Within PBE, P_N in WC-type tungsten mononitride (sublattice concentration 1/18) (remark: doubtful: it includes the strain energy of another functional's geometry) is found to have a substitutional energy of 1.0 eV.

A (11-20) slab of rhombohedral sodium ferrite (NaFeO2) in R-3m (film thickness 5.7 Å) was studied in r2SCAN (remark: doubtful), where its CBM depth below vacuum equals 3.6 eV.

V_Zn^× (site 3 of 3) in monoclinic ordered ZnS0.6Te0.4 in C2 (40-atom supercell) was studied in PBEsol, where its mean radial shift ⟨Δr⟩ of the defect's first neighbours (negative if inward) equals -0.259 Å and its maximum displacement of a host atom from its unrelaxed position equals 0.570 Å.

A sheet of NbMo2S3Se3 in Cm (1 layer) was studied in PBE+D3(BJ), where its D(E) averaged from about 0.2 eV below to about 0.2 eV above EF equals 0.463 states/eV per atom.

Within PBEsol, orthorhombic ordered Cu3Sn0.5Ge0.5 in Pmm2 is found to have a unit-cell edge length a of 4.197 Å, a lattice parameter b of 5.433 Å and a unit-cell parameter c of 4.575 Å.

Within PBEsol, a (100) slab of tetragonal CeCu2Ge2 in I4/mmm (film thickness 4.1 Å) is found to have a mean nearest-neighbour distance of 2.521 Å, a z_max − z_min of the slab's atomic positions of 2.370 Å and a shortest interatomic distance of 2.399 Å.

A (111) slab of cubic AuBi2 in Fm-3m (film thickness 4.1 Å) was studied in MACE-MPA-0 (machine-learned potential), where its γ_surf equals 0.3 J m-2.

A (11-20) slab of trigonal TaSiC2 in P3m1 (film thickness 6.4 Å) was studied in PET-OMAD-S (machine-learned potential), where its γ_surf equals 2.2 J m-2.

Within WC, Ge2SSe in P21/m is found to have a computed energy gap of 0.9 eV. When Ge2SSe (alloy, Pnma) is measured, the band gap is 1.38 eV (polarised absorption and photoreflectance).

Al_Si in orthorhombic TiGeSi in Fdd2 (sublattice concentration 1/12) was studied in r2SCAN, where its D(E) averaged from about 0.4 eV below to about 0.4 eV above EF equals 0.355 states/eV per atom.

Within PBE, V_Pt^× in cubic SrPt2 in Fd-3m (24-site supercell, μ_Pt at the Pt-rich limit) is found to have a formation enthalpy of 2.0 eV.

A (110) slab of tetragonal AuPt in P4/mmm (film thickness 5.9 Å) was studied in PBEsol, where its γ_surf equals 1.7 J m-2.

Within PBEsol, a neutral Ge interstitial in GeSi2N4 in Pm (42-atom cell) is found to have a computed width of the largest electronic gap close to EF of 1.964 eV and a computed highest occupied to lowest unoccupied eigenvalue gap of 1.016 eV.

A (010) slab of monoclinic ordered BeCd0.5Zn0.5Te1.5Se0.5 in Cm (film thickness 8.2 Å) was studied in r2SCAN, where its computed energy gap equals 2.6 eV.

V_In^× (site 2 of 3) in monoclinic ordered In0.75Ga0.25As0.5Sb0.5 in Pm (32-atom supercell) was studied in PBEsol, where its D(E) averaged from about 0.4 eV below to about 0.4 eV above EF equals 0.227 states/eV per atom.

A (10-10) slab of 1T-platinum ditelluride (film thickness 14.0 Å) was studied in PBE+D3(BJ)-ATM, where its γ_surf equals 0.9 J m-2.